Calculations on the (110) surface of L10 NiCu in P4/mmm (7.0 Å film) with r2SCAN meta-GGA yield a work function of 4.83 eV.
Calculations on RbAlGeO$_{4}$ in P6$_{3}$ with HSE06@PBE yield a calculated band gap of 5.52 eV.
With DFT (PBE), we obtain for ordered Ta$_{0.5}$Nb$_{0.5}$N (10-10) in P-3m1 (t$_{film}$ = 7.5 Å) a work function of 4.35 eV.
Calculations on ordered Ge$_{0.25}$Si$_{0.75}$ (110) in Pmma (slab thickness 4.1 Å, H-passivated) with HSE06@PBE yield an electron affinity of 2.77 eV.
With DFT (PBE), we obtain for a neutral Ti vacancy (8-fold site) in Ti3Ta3Ru4Cu2 in P-3m1 (36-atom cell, from the pure elements) a formation energy of 2.38 eV.
With DFT (PBEsol), we obtain for the point defect Cd$_{Ag}$ in LaAg$_{2}$ in Imma (1 in every 16 substituted) a lattice constant a of 4.793 Å, a lattice constant b of 7.156 Å, a lattice constant c of 8.182 Å, a mean distance from the doped site to its 10 nearest neighbours of 3.137 Å and a change in volume per atom of 0.581 %.
With DFT (PBE), we obtain for Co$_{2}$Cu (001) in P2/m (t$_{film}$ = 18.2 Å) a density of states within about 0.2 eV of the Fermi level of 1.048 states/eV per atom, a spin polarisation near the Fermi level of -70.39 % and a largest spin moment on one atom of 1.718 μB.
With PBEsol+D3, we obtain for B substituting for Si in SiO2 in P6322 (1 in 12) a net spin moment of the cell of 1 μB.
With r²SCAN+D4, we obtain for rock-salt strontium telluride a calculated band gap of 2.03 eV. As measured, it has a smallest direct gap of 3.6 eV (optical spectroscopy).
Calculations on the (11-20) surface of wurtzite MgO in P63mc (9.9 Å film) with vdW-DF-C09 (remark: doubtful: it includes the strain energy of another functional's geometry) yield a surface energy of 1.71 J/m2. Measurements on MgO (Fm-3m) find a mean surface energy of 1 J/m² (298 K, in vacuum).
Calculations on the point defect C$_{i}$ (q = 0) in TaCuAl$_{10}$ in P-1 (36 atoms/cell) with DFT (PBE) yield a density of states within about 0.4 eV of the Fermi level of 0.400 states/eV per atom.
Calculations on a free-standing 2D crystal of HfZr$_{2}$Se$_{6}$ in R-3 (1-layer) with DFT (PBE) yield a mean electron effective mass of 0.36 m_e.